Calculated properties

Task: estimate the HSE06 result for tetragonal Cs2AuN3 (space group #127).
Answer: computed smallest direct band-gap energy E$_{g}$,dir 3.29 eV

Q: What does r²SCAN0 give for CsCl-type calcium oxide?
A: The computed smallest direct band-gap energy E$_{g}$,dir is 5.93 eV, the mass per unit volume is 3.86 g/cm^3 and the ΔE vs. competing phases is 486 meV atom⁻¹.
Experimentally, CaO (Fm-3m) has a density of 3.4 g/cm³ (298 K). Experimentally, CaO (phase not stated) has a smallest direct gap of 6.93 eV (85 K, from exciton states).

Task: estimate the HSE06 result for GdHf3Ti7AsO24 (space group P1).
Answer: computed smallest direct band-gap energy E$_{g}$,dir 4.79 eV

Q: What does HSE06 give for monoclinic NaSr$_{3}$SbO$_{6}$ (space group C2/c, No. 15)?
A: The computed smallest direct band-gap energy E$_{g}$,dir is 4.50 eV.

Task: estimate the PBE0 result for rhombohedral Y$_{3}$ScO$_{6}$ (space group R$\bar{3}$, No. 148).
Answer: computed smallest direct band-gap energy E$_{g}$,dir 6.95 eV, computed band gap in the presence of spin-orbit coupling 6.93 eV, mass per unit volume 4.83 g/cm^3 and ΔE vs. competing phases -5 meV atom⁻¹

Task: estimate the HSE06 result for tetragonal Na$_{2}$SrTeI$_{2}$ (space group I4/mmm, No. 139).
Answer: computed smallest direct band-gap energy E$_{g}$,dir 3.21 eV

Q: What does HSE06 give for AlHSiO4 (space group P2/m)?
A: The computed smallest direct band-gap energy E$_{g}$,dir is 7.53 eV.

Task: estimate the HSE06 result for orthorhombic Nb$_{2}$Pt$_{3}$S$_{8}$ (space group Pbam, No. 55).
Answer: computed smallest direct band-gap energy E$_{g}$,dir 1.06 eV and computed band gap in the presence of spin-orbit coupling 0.81 eV

Q: What does HSE06 give for triclinic Ge$_{9}$O$_{16}$ (space group P1, No. 1)?
A: The computed smallest direct band-gap energy E$_{g}$,dir is 1.82 eV.

Task: estimate the HSE06 result for tetragonal CsAg$_{2}$I$_{3}$ (space group P$\bar{4}$m2, No. 115).
Answer: computed smallest direct band-gap energy E$_{g}$,dir 3.07 eV and computed band gap in the presence of spin-orbit coupling 2.83 eV

Task: estimate the HSE06 result for tetragonal Ag$_{2}$BeGeSe$_{4}$ (space group I$\bar{4}$, No. 82).
Answer: computed smallest direct band-gap energy E$_{g}$,dir 1.69 eV

Q: What does HSE06 give for MgZrN2 (space group R-3m)?
A: The computed smallest direct band-gap energy E$_{g}$,dir is 3.17 eV and the computed band gap in the presence of spin-orbit coupling is 2.02 eV.

Q: What does HSE06 give for rhombohedral TlYTe$_{2}$ (space group R$\bar{3}$m, No. 166)?
A: The computed smallest direct band-gap energy E$_{g}$,dir is 1.92 eV and the computed band gap in the presence of spin-orbit coupling is 0.90 eV.

Q: What does HSE06 give for trigonal CuTcO$_{4}$ (space group P3$_{1}$21, No. 152)?
A: The computed smallest direct band-gap energy E$_{g}$,dir is 2.11 eV.

Q: What does r²SCAN+rVV10 give for triclinic V$_{2}$O$_{5}$·3H$_{2}$O (space group P1, No. 1)?
A: The computed smallest direct band-gap energy E$_{g}$,dir is 1.96 eV.

Task: estimate the HSE06 result for triclinic BaCa$_{2}$(O$_{2}$)$_{3}$ (space group P$\bar{1}$, No. 2).
Answer: computed smallest direct band-gap energy E$_{g}$,dir 5.01 eV and computed band gap in the presence of spin-orbit coupling 4.98 eV

Task: estimate the HSE06+D3 result for rhombohedral InGa$_{3}$O$_{6}$ (space group R3m, No. 160).
Answer: computed smallest direct band-gap energy E$_{g}$,dir 3.67 eV, computed band gap in the presence of spin-orbit coupling 3.60 eV, mass per unit volume 6.56 g/cm^3 and ΔE vs. competing phases 68 meV atom⁻¹
In experiments on In0.5Ga1.5O3 (alloy, monoclinic beta-Ga2O3 type (dominant), C2/m), the band gap is 4.55 eV (film).

Q: What does r2SCAN give for monoclinic mercury titanate (space group C2/m, No. 12)?
A: The computed smallest direct band-gap energy E$_{g}$,dir is 2.32 eV.

Q: What does rev-vdW-DF2 give for triclinic AlSeF$_{7}$ (space group P$\bar{1}$, No. 2)?
A: The computed smallest direct band-gap energy E$_{g}$,dir is 5.10 eV.

Q: What does HSE06 give for orthorhombic CsRbC$_{2}$O$_{4}$ (space group Pmc2$_{1}$, No. 26)?
A: The computed smallest direct band-gap energy E$_{g}$,dir is 4.81 eV and the computed band gap in the presence of spin-orbit coupling is 4.72 eV.

Q: What does HSE06 give for tetragonal Na2ZnTiS4 (space group #82)?
A: The computed smallest direct band-gap energy E$_{g}$,dir is 3.23 eV.

Task: estimate the HSE06 result for monoclinic AgGeH$_{2}$SI$_{3}$ (space group Cc, No. 9).
Answer: computed smallest direct band-gap energy E$_{g}$,dir 2.30 eV, mass per unit volume 3.80 g/cm^3 and ΔE vs. competing phases 15 meV atom⁻¹

Task: estimate the HSE06 result for orthorhombic Ra$_{3}$SnSi$_{3}$Se (space group Pnma, No. 62).
Answer: computed smallest direct band-gap energy E$_{g}$,dir 1.36 eV and computed band gap in the presence of spin-orbit coupling 1.34 eV

Task: estimate the HSE06 result for Sn2GeO6 (space group Pbcn).
Answer: computed smallest direct band-gap energy E$_{g}$,dir 3.41 eV and computed band gap in the presence of spin-orbit coupling 3.39 eV